We ran r2SCAN+rVV10+SOC on PbSrNa$_2$Br$_6$ in No. 146 and found that its V/N is 32.6 Å³ per atom.

When MoRu2Ni2 in I4mm is calculated with r²SCAN, the V/N is 12.7 Å³ per atom.

When Sr2SnO4 in Cmce (at 2.5 GPa) is calculated with HSE, the V/N is 14.5 Å³ per atom.

We ran rVV10 on CsCl-type rhodium aluminide and found that its V/N is 13.8 Å³ per atom.

We ran r2SCAN+rVV10 on CdSn2I4Br2 in C2/m and found that its V/N is 37.1 Å³ per atom.

When TiKF$_2$Cl$_2$ in No. 123 is calculated with r²SCAN, the V/N is 21.1 Å³ per atom.

When KSnHI2 in P21/m is calculated with rVV10, the V/N is 32.6 Å³ per atom.

We ran SevenNet-0 (machine-learned potential) on Mg$_2$Ba$_2$As$_2$O in No. 139 (remark: doubtful: it relaxed to a cell whose proportions differ from the given one's by over 8%) and found that its V/N is 26.4 Å³ per atom.

When BaSiF6 in Fm-3m is calculated with LDA, the V/N is 18.6 Å³ per atom. Experimentally, BaSiF6 (R-3m) has a volume of 13.08 Å³/atom (diffraction).

When Sn$_5$S$_2$Se$_2$Te in No. 160 is calculated with GGA-PBEsol, the V/N is 26.1 Å³ per atom.

When barium disilicide (BaSi$_2$) in No. 191 ((11-20) in-plane biaxial strain of -1%) is calculated with r²SCAN, the V/N is 24.9 Å³ per atom. Experiment gives unstrained BaSi2 (P6/mmm) a volume of 26.87 Å³/atom (diffraction).

When Al$_2$Ga$_3$N$_3$P$_2$ in No. 160 is calculated with PET-OMAD-S (machine-learned potential), the V/N is 14.3 Å³ per atom.